Calculated properties

We ran PET-MAD-S 1.6 (machine-learned potential) on Ga2Na2S3Se (space group Pm) (remark: doubtful: it relaxed to a cell whose proportions differ from the given one's by over 8%; without LO-TO splitting) and found that its highest-frequency Γ mode without LO–TO splitting is 497 1/cm.
We ran r2SCAN meta-GGA on Bi2Th (space group P4/nmm) (under 2 GPa) and found that its minimum optical phonon frequency ω_min at the Γ point (imaginary modes negative) is 42.28 1/cm.
We ran r2SCAN meta-GGA on Cd4SSe3 (space group Pmm2) and found that its calculated bandgap energy is 0.26 eV.
We ran DFT (PBEsol) on AlScLu2O6 (space group R-3) (+0.75% [1-100]/[0001] shear strain) and found that its calculated bandgap energy is 4.17 eV.
When Sn4Cu (space group Ccce) (+1% (001) biaxial strain) is calculated with DFT-LDA (remark: doubtful), the N(E) within ~0.2 eV of EF is 0.405 states/eV per atom.
In experiments on BN (hexagonal, AA' stacking, P63/mmc), the highest zone-centre phonon is 1367 cm⁻¹ (infrared spectroscopy). We ran r²SCAN+D4 on w-BN (remark: without LO-TO splitting) and found that its highest-frequency Γ mode without LO–TO splitting is 1149 1/cm.
In the lab, Zn2As2O7 (C2/c) shows a volume of 12.13 Å³/atom (240 K, diffraction). When Zn2As2O7 (space group C2/m) is calculated with CHGNet 0.3.0 (machine-learned potential), the V/N is 12.4 Å³ per atom.
We ran DFT (PBE) on NbKS3 (space group R3m) and found that its minimum optical phonon frequency ω_min at the Γ point (imaginary modes negative) is 88.97 1/cm.
In experiments on CdSe (P63mc), the volume is 28.05 Å³/atom (diffraction). We ran DFT (PBEsol) on zinc-blende CdSe (space group F-43m) and found that its V/N is 28.0 Å³ per atom.
We ran DFT (PBEsol) on Cs4HfZrI12 (space group R-3m) (-2% biaxial strain in the (10-10) plane) and found that its V/N is 41.5 Å³ per atom.
We ran DFT (PBEsol) on AgAlTe2 (space group P3m1) and found that its N(E) within ~0.2 eV of EF is 0.191 states/eV per atom and its average band velocity magnitude at EF is 2.889 10⁵ m/s.
We ran PET-OMat-S (machine-learned potential) on Ir3Ni5Ge2Si6 (space group Pm) (-1% biaxial strain in the (001) plane) and found that its E_strained − E_unstrained is 2.210 meV per atom and its avg. in-plane stress (+ = tension) is -2.666 GPa.